Calculated properties

Formula	Symmetry	System	lab value	Method	Remark	Result
Sr3CrMnO7	Aea2, orthorhombic	-	-	DFT-r2SCAN	-	net moment 0.00 μB/atom
body-centered cubic Mo	-	-	bulk modulus 261 GPa (fiber)	DFT (LDA)	-	bulk modulus 301 GPa
TiNbO4	I-4m2	-	-	DFT-PBEsol	-	density of states within about 0.2 eV of the Fermi level 0.604 states/eV per atom; spin polarisation near the Fermi level 69.14 %; largest spin moment on one atom 0.445 μB
ordered Ge0.375Si0.625	Cmm2, orthorhombic	-	-	DFT-PBEsol	without LO-TO splitting	top optical phonon 482 cm-1
WMoO6	-	sheet, +1.2% uniaxial strain along a shortest lattice vector	-	HSE06@PBE	-	calculated band gap 2.73 eV
Au2CuSn3	R-3c, rhombohedral	-	-	DFT-PBEsol	-	volume 21.2 Å³/atom
ZrTaSe4	-	two-dimensional (2D) nanosheet, +3.2% biaxial strain in its plane	-	DFT-PBE	-	density of states within about 0.2 eV of the Fermi level 0.458 states/eV per atom
MgCl2	Pnnm, orthorhombic	-	MgCl2 (R-3m): band gap 9.2 eV	DFT-HSE06	-	calculated smallest direct gap 5.942 eV
A15 V3Ga	Pm-3n, cubic	-	-	PET-OMat-S (machine-learned potential)	-	volume 13.7 Å³/atom
2H-Si0.5Ge0.5	-	-	-	PET-OMAD-S (machine-learned potential)	-	volume 21.2 Å³/atom
Sn2Bi2SeTe4	Cm	-	-	PET-MAD-S 1.6 (machine-learned potential)	-	energy of formation -0.27 eV/atom
HfSnO4	P-3m1, trigonal	+2% biaxial strain in the (0001) plane, other dimensions held	-	PBE+D3(BJ)	-	calculated band gap 1.88 eV
BaPbZr2O6	Cmcm	-	-	HSE06@PBE	-	calculated band gap 4.49 eV
L12 LiAl3	-	+0.75% uniaxial strain along [111]	-	DFT-PBEsol	-	density of states within about 0.2 eV of the Fermi level 0.316 states/eV per atom; mean Fermi velocity 11.90 10⁵ m/s; energy relative to the unstrained cell 0.228 meV/atom; uniaxial stress, positive in tension 0.718 GPa
ordered Sc0.5Al0.5N	C2/m, monoclinic	-	-	DFT-PBE	-	lowest optical phonon at the zone centre (negative if imaginary) 196.1 cm⁻¹; mean electronic relative permittivity 6.302; long-wavelength refractive index (mean over directions) 2.510
Bi2ScIn3Sb2Te12	-	two-dimensional (2D) nanosheet, +1.5% biaxial strain in its plane	-	HSEsol	doubtful	ionization energy 5.57 eV
chalcopyrite CdGeP2	I-42d, tetragonal	-1.5% uniaxial strain along [100]	unstrained CdGeP2 (I-42d): band gap 1.8 eV	HSE06@PBE	-	calculated band gap 1.60 eV
In7P4As3	Cm, monoclinic	-	-	DFT-r2SCAN	doubtful: it includes the strain energy of another functional's geometry	energy of formation -0.39 eV/atom
Sr4FeV2O10	I4/mmm, tetragonal	-	-	PBE+U	-	lattice constant a 3.927 Å; lattice constant c 28.18 Å
CuAu-I-type PtMn	-	+2% uniaxial strain along [001]	unstrained PtMn (P4/mmm): ordered moment 4.3 μB (powder, for Mn, 295 K, neutron diffraction)	DFT-PBEsol	doubtful: the run may have ended in a false, metastable or unconverged electronic or spin state	density of states within about 0.4 eV of the Fermi level 0.602 states/eV per atom; largest spin moment on one atom 3.439 μB; energy relative to the unstrained cell 3.105 meV/atom; uniaxial stress, positive in tension 3.882 GPa
LiPd	P-6m2, hexagonal	-	-	DFT-PBE	without LO-TO splitting	top optical phonon 395 cm-1
TiSi2O6	C2, monoclinic	-	-	rVV10	-	volume 14.2 Å³/atom
Al2PAs	R3m	-1.5% uniaxial strain along [11-20]	-	DFT-PBE	-	lowest optical phonon at the zone centre (negative if imaginary) 88.82 cm⁻¹
CoNi2TeO6	R3	-1.5% biaxial strain in the (0001) plane	-	PET-OMat-S (machine-learned potential)	-	volume 10.7 Å³/atom